DFT results

rhombohedral BaVCl6 (space group #148) (spiral order, spins rotating in 120° steps) was studied in HSE06, where its magnetic moment equals 0.00 μB per atom.

rhombohedral ordered MgS0.25Te0.75 (space group #160) was studied in HSE06, where its calculated electronic band gap equals 2.63 eV.

Within PBEsol+D3(BJ), rhombohedral CH6BF4N3 (space group #160) is found to have a m_e* of 2.29 m_0.

V2InO6 (space group C2/m) (+0.75% biaxial strain in the (001) plane) was studied in PBEsol, where its cell volume per atom equals 11.4 Å³ per atom.

Within PBEsol+DMFT, CaRuSi3 (space group Cmmm) is found to have a calculated electronic band gap of 0.00 eV.

Within HSE12, tetragonal LaPtPb2Si (space group #107) (uniaxial strain ε = -1.2% along [110]) is found to have a calculated electronic band gap of 0.00 eV.

trigonal MgZn5Se6 (space group #156) was studied in PBEsol, where its enthalpy of formation equals -0.75 eV/atom.

Within MACE-MPA-0 (machine-learned potential), tetragonal Ti6CoPt (space group #139) ((001) plane strained biaxially by -1%) is found to have an E(ε) − E(0) of 1.139 meV atom⁻¹ and a ⟨σ_∥⟩ (tension positive) of -1.153 GPa.

Within optB88-vdW, IrAu7 (space group Fm-3m) is found to have an electronic density of states near the Fermi level (within about 0.2 eV) of 0.578 states/eV per atom.

Within rev-vdW-DF2, gray selenium (remark: doubtful: it relaxed to a cell whose proportions differ from the given one's by over 8%) is found to have a cell volume per atom of 25.2 Å³ per atom. Experimentally, it has a volume of 27.10 Å³/atom (diffraction).

tetragonal Li5CuO2Te (space group #123) was studied in PBEsol, where its stiffness matrix element C33 equals 78.24 GPa, its stiffness matrix element C44 equals 15.32 GPa, its isotropic Poisson ratio (VRH) equals 0.304, its speed of sound (longitudinal, polycrystalline) equals 4.820 km s⁻¹, its speed of sound (shear waves, polycrystal) equals 2.558 km s⁻¹ and its Debye temperature derived from elastic moduli equals 350.8 K.

Within PBEsol, hexagonal silver aluminum oxide (space group #194) (ε_biax = +2.4% in the (11-20) plane, all other strains zero) is found to have a median energy of optical transitions of 4.532 eV, an E(ε) − E(0) of 16.54 meV atom⁻¹ and a ⟨σ_∥⟩ (tension positive) of 9.829 GPa.

monoclinic PdCo3SiGe3 (space group #8) was studied in MACE-MPA-0 (machine-learned potential), where its polycrystalline shear modulus in the Voigt-Reuss-Hill approximation equals 49.44 GPa, its E_VRH equals 132.2 GPa, its isotropic Poisson ratio (VRH) equals 0.336, its speed of sound (longitudinal, polycrystalline) equals 5.011 km s⁻¹, its speed of sound (shear waves, polycrystal) equals 2.488 km s⁻¹ and its Debye temperature derived from elastic moduli equals 347.0 K.

Within r2SCAN, NbO2 (space group I41/a) is found to have an enthalpy of formation of -2.85 eV/atom. In the lab, NbO2 (deformed rutile, I41/a) shows a formation enthalpy of -190.4 kcal/mol (298.15 K, third-law analysis of data at 1673-1823 K, H2 reduction equilibrium).

orthorhombic dinickel silicide (uniaxial strain ε = +1% along [010]) was studied in SCAN+rVV10, where its electronic density of states near the Fermi level (within about 0.4 eV) equals 0.398 states/eV per atom.

Within HSE06, orthorhombic Na2SiSe3 (space group #36) ((001) plane strained biaxially by +0.5%) is found to have a cell volume per atom of 28.1 Å³ per atom.